Simulation summary

- 2H-GaS, nickel incorporated on the sulfur sublattice (NiS), 1 in every 16 substituted: HSE calculated max. energy gap near E_F 1.629 eV, calculated highest occupied to lowest unoccupied eigenvalue gap 1.629 eV; vs expt.: undoped GaS (P63/mmc): band gap 2.55 eV (derivative of transmittance and reflectance spectra)
- Bi2Hg (10-10) surface (P-3m1), slab thickness = 11.7 Å: r2SCAN+D3(BJ)+SOC DOS within ~0.2 eV of E_F 0.423 states/eV per atom
- Co3NiSiGe (Pmn21): GGA-PBEsol wavenumber of the lowest-lying optical phonon at the Brillouin zone centre (negative if imaginary) 119.1 1/cm
- Cr2ZnBaO8 (R-3), neutral vacant oxygen site (VO) (2-fold site), 36-atom supercell: r²SCAN net spin magnetic moment per cell 2 μ_B, highest spin magnetic moment among all atomic sites 1.483 μ_B
- InGaZnO4 (R3m), Li substituting for Ga, 1 in 7: WC net spin magnetic moment per cell 2 μ_B, highest spin magnetic moment among all atomic sites 0.243 μ_B
- GaRbP (010) surface (C2/m), slab thickness = 7.9 Å: N12-SX calculated minimum vertical band gap 1.309 eV
- AuCrSe4 (P2/m): PBEsol+DMFT maximum PM-phase persistent d-shell moment 3.242 μ_B, instantaneous d-shell moment (maximum over sites) 3.459 μ_B
- BiCu4Mg (F-43m), arsenic incorporated on the bismuth sublattice (AsBi), 1 in every 4 substituted: SG4 DOS within ~0.4 eV of E_F 0.328 states/eV per atom
- ordered Cd0.25Hg0.75Se0.25Te0.75 (Amm2), neutral vacant selenium site (VSe), 32-atom supercell, referenced to the pure elements: r2SCAN+rVV10 defect formation energy 2.23 eV
- ordered HfSe1.25S0.75 (Pm): PET-OMat-S+D3(BJ) (machine-learned potential) Hill-averaged shear modulus G_H 23.73 GPa, Young's modulus E in the Hill approximation 58.83 GPa, formation energy referenced to the R-3m phases of HfS2 and HfSe2 3.508 meV per atom, ν_VRH 0.240
- GeSe2 (C2/m): PBE0 calculated max. energy gap near E_F 2.559 eV, calculated highest occupied to lowest unoccupied eigenvalue gap 2.559 eV; vs expt.: GeSe2 (amorphous): optical gap 2.18 eV (298 K, Tauc gap)
- Cu5CoTi6 (001) surface (C2/m), slab thickness = 6.3 Å: LDA (remark: doubtful) work function φ 3.84 eV
- CuW4Ta5 (110) surface (P4/mmm), slab thickness = 4.5 Å: SOGGA DOS within ~0.2 eV of E_F 1.153 states/eV per atom
- Sc8As3PSe4 (R-3m), boron incorporated on the selenium sublattice (BSe) (site 1 of 2), 1 in every 8 substituted: GGA-PBEsol DOS within ~0.4 eV of E_F 0.305 states/eV per atom
- Sn2Pd4MgSr (R-3m): MACE-MPA-0 (machine-learned potential) mean atomic volume 20.6 A^3/atom
- delafossite InAgO2 (R-3m), hafnium incorporated on the silver sublattice (HfAg), 1 in every 7 substituted: GGA-PBEsol (remark: doubtful) net spin magnetic moment per cell 0.333 μ_B
- K4H3Cl (Cmmm), sulfur incorporated on the chlorine sublattice (SCl), 1 in every 8 substituted: r2SCAN+rVV10 net spin magnetic moment per cell 1 μ_B, highest spin magnetic moment among all atomic sites 0.715 μ_B
- Cd5ZnSe3TeS2 (Pm): r²SCAN (remark: doubtful: it includes the strain energy of another functional's geometry) enthalpy of formation -0.73 eV atom⁻¹
- Ba2Rh (P-3m1), neutral Rh vacancy (site 2 of 2), 36-atom cell: GGA-PBEsol DOS within ~0.4 eV of E_F 0.677 states/eV per atom
- Al2Ta3C (P4132): GGA-PBEsol enthalpy of formation -0.48 eV atom⁻¹
- Al3PAs2 (P63mc), silicon incorporated on the arsenic sublattice (SiAs) (site 1 of 2), 1 in every 16 substituted: r²SCAN cell parameter a 3.953 Å, lattice constant c 19.61 Å, average distance from the dopant site to its 4 nearest neighbors 2.444 Å, volumetric strain based on volume per atom 0.092 %
- CaPbHf2O6 (Imm2), La substituting for Ca, 1 in 4: HSE calculated max. energy gap near E_F 4.373 eV, calculated highest occupied to lowest unoccupied eigenvalue gap 0.000 eV
- ordered MgIn0.75Ga0.25 (110) surface (P4/mmm), slab thickness = 4.5 Å: GGA-PBEsol work function φ 3.85 eV
- PdAu2Cu2Zn2 (C2/m), In substituting for Zn, 1 in 8: r²SCAN cell parameter a 8.612 Å, length of lattice vector b 3.762 Å, lattice constant c 6.398 Å, average distance from the dopant site to its 12 nearest neighbors 2.791 Å, volumetric strain based on volume per atom 1.782 %
- MgSnO3 (Cmcm): SevenNet-0 (machine-learned potential) mean atomic volume 11.3 A^3/atom
- Sr3Sn5 (Cmcm), Ga substituting for Sn (11-fold site), 1 in 20: r²SCAN cell parameter a 10.75 Å, length of lattice vector b 8.662 Å, lattice constant c 10.86 Å, average distance from the dopant site to its 11 nearest neighbors 3.369 Å, volumetric strain based on volume per atom -0.500 %
- RuMnNbTi (110) surface (F-43m), slab thickness = 4.3 Å: LDA (remark: doubtful: it includes the strain energy of another functional's geometry) surface energy γ 3.01 J m⁻²
- FePbO3 (R-3): r²SCAN magnetic moment per atom 0.80 μB per atom
- SrGeF (C2/m): LDA directional harmonic mean hole mass ⟨1/m_h*⟩⁻¹ 0.932 m0
- ordered Y3Ta0.5Nb0.5O7 (C2): SCAN directional harmonic mean hole mass ⟨1/m_h*⟩⁻¹ 1.855 m0
- Co4VTi3 (P4/mmm), tantalum incorporated on the titanium sublattice (Ta(Ti)) (14-fold site), 1 in every 12 substituted: GGA-PBEsol DOS within ~0.4 eV of E_F 1.158 states/eV per atom, spin polarisation near the Fermi level 19.31 %, net spin magnetic moment per cell 17.47 μ_B, highest spin magnetic moment among all atomic sites 1.116 μ_B
- Ag2CuSc3Se6 (P-31m): r²SCAN Debye temperature from elastic wave velocities 230.1 K